First-principles data

Pb3HfTi2O9 in Cmmm, at 8 GPa by r2SCAN => volume 12.3 Å³/atom
zinc tin oxide ZnSnO3 in #155, -1.2% isotropic strain within the (0001) plane by PBE => volume 11.7 Å³/atom
L12 YPt3 in Pm-3m by r2SCAN => volume 17.2 Å³/atom [lab value: volume = 16.84 Å³/atom (diffraction)]
PtAl2 in I4/mmm, -2% biaxial strain in the (001) plane by r2SCAN => volume 14.6 Å³/atom [lab value: unstrained PtAl2 (Fm-3m): volume = 17.20 Å³/atom (diffraction)]
GeSi2N4 in #6, -0.75% isotropic strain within the (100) plane by GFN1-xTB (tight binding) => volume 11.7 Å³/atom
Fe-Pt-Ni compound FePtNi4 in #156, +1% isotropic strain within the (0001) plane by PBEsol => volume 11.7 Å³/atom
Fe-Co-Ni compound Fe4CoNi5 in #123 by PBEsol => volume 10.7 Å³/atom
cubic double perovskite Sr2GaTaO6, +3% isotropic strain within the (110) plane by PBEsol => volume 12.8 Å³/atom [lab value: unstrained Sr2GaTaO6 (I4/m): volume = 12.27 Å³/atom (298 K, diffraction)]
gold bismuth telluride AuBiTe4 in #10 by SevenNet-l3i5 (machine-learned potential) => volume 33.1 Å³/atom
ilmenite-type MnGeO3 in #148, +1.6% isotropic strain within the (0001) plane by rigid-ion Morse (force field) => volume 10.8 Å³/atom [lab value: unstrained MnGeO3 (Pbca): volume = 12.20 Å³/atom (diffraction)]
WZ GaAs, -1% isotropic strain within the (10-10) plane by Tersoff (force field) => volume 22.3 Å³/atom [lab value: unstrained GaAs (F-43m): volume = 22.59 Å³/atom (diffraction)]
zirconium aluminum nitride Zr4AlN3 in #194 by PBEsol => volume 13.9 Å³/atom
scandium barium tantalum oxide ScBa2TaO6 in #25 by PBE => volume 14.4 Å³/atom
TaSiC2 in #186, P3m1 atomic arrangement with 50% mixed pairs by PBE => volume 12.4 Å³/atom
MnCoFe6 in Pmm2, at 8 GPa by PBE => volume 10.0 Å³/atom
RuO2 in P42/mnm, +0.5% uniaxial strain along [001] by PET-MAD-S 1.6 (machine-learned potential) => volume 10.4 Å³/atom [lab value: unstrained RuO2 (P42/mnm): volume = 10.46 Å³/atom (diffraction)]
W-Ru-Al compound WRu2Al in #225 by MACE-MPA-0 (machine-learned potential) => volume 14.2 Å³/atom
hexagonal Ni2In by r2SCAN => volume 13.7 Å³/atom [lab value: volume = 13.56 Å³/atom (diffraction)]
CuNi in P4/mmm by PBEsol => volume 10.8 Å³/atom
In2SbBi in P4mm, +0.75% biaxial strain in the (001) plane by PBE+D3(BJ) => volume 28.6 Å³/atom
ScGaB2N4 in #111 by SCAN => volume 9.0 Å³/atom
Ni6SiS2 in #107 by PET-OMat-S (machine-learned potential) => volume 12.2 Å³/atom
calcium zirconium oxide CaZrO3 in #156 by SevenNet-l3i5+D3(BJ) (machine-learned potential) => volume 12.7 Å³/atom [lab value: CaZrO3 (Pm-3m): volume = 12.99 Å³/atom (diffraction)]
scandium oxide Sc2O3 in #160, ε_[11-20] = +2.4%, uniaxial by rigid-ion Morse (force field) => volume 12.7 Å³/atom [lab value: unstrained Sc2O3 (Ia-3): volume = 11.96 Å³/atom (diffraction)]
In4PAs2Sb in #160, +1% isotropic strain within the (0001) plane by r2SCAN+D4 => volume 29.5 Å³/atom
sodium niobium oxide NaNbO3 in #160, +0.8% isotropic strain within the (0001) plane by PBEsol => volume 12.5 Å³/atom [lab value: unstrained NaNbO3 (Pbcm): volume = 11.92 Å³/atom (diffraction)]
tin silicide SnSi3 in #160 by PBEsol => volume 23.3 Å³/atom
LiScN2F2 in #14 by PET-MAD-S 1.6 (machine-learned potential) => volume 11.6 Å³/atom
titanium tungsten oxide TiWO4 in #119, -2.25% isotropic strain within the (001) plane by r2SCAN => volume 10.5 Å³/atom
gallium aluminum arsenide GaAlAs2 in #156, P3m1 atomic arrangement with 33% mixed pairs by PBEsol => volume 22.8 Å³/atom
lithium palladium hydride Li2PdH4 in #139, -1.5% isotropic strain within the (001) plane by PBEsol => volume 8.9 Å³/atom
PbBr2 in Cmce, +3% biaxial strain in the (001) plane by r2SCAN+rVV10 => volume 36.9 Å³/atom [lab value: unstrained PbBr2 (Pnma): volume = 30.34 Å³/atom (diffraction)]